DFT results

cubic nickel zinc telluride (NiZnTe) (space group F-43m, cubic)
functional: WC
volume: 17.3 Å³/atom

InAl3B2Sb6 (space group P3m1)
functional: r²SCAN
volume: 26.4 Å³/atom

orthorhombic praseodymium indium selenide (PrInSe2) (space group Amm2, orthorhombic)
functional: r²SCAN
volume: 26.1 Å³/atom

cubic intermetallic Sc2PtPd (space group Fm-3m, cubic)
functional: SG4
volume: 17.4 Å³/atom

rhombohedral intermetallic ZnLaPtAu (space group R3m, rhombohedral)
functional: revTPSS
volume: 20.7 Å³/atom

Ta2AlC MAX phase
functional: PET-MAD-S 1.6 (machine-learned potential)
volume: 14.3 Å³/atom

orthorhombic intermetallic Nb2Ru (space group Fmmm, orthorhombic)
functional: r2SCAN+D3(BJ)+SOC
volume: 16.3 Å³/atom

rhombohedral PbCdSTe (space group R3m, rhombohedral)
functional: r²SCAN
volume: 32.8 Å³/atom

AgAu2O2 (space group C2/m)
functional: PBEsol
volume: 16.1 Å³/atom

orthorhombic ordered Hf0.25Zr0.75O2 (space group Pmm2, orthorhombic)
functional: MACE-MPA-0 (machine-learned potential)
volume: 21.8 Å³/atom

tetragonal beryllium hydride (BeH2) (space group I-42d, tetragonal)
functional: PET-OMAD-S+D3(BJ) (machine-learned potential)
volume: 7.1 Å³/atom
measured: BeH2 (Ibam): volume 8.09 Å³/atom (diffraction)

monoclinic tin titanium oxide (SnTiO3) (space group P2_1/m, monoclinic)
functional: rVV10
volume: 14.9 Å³/atom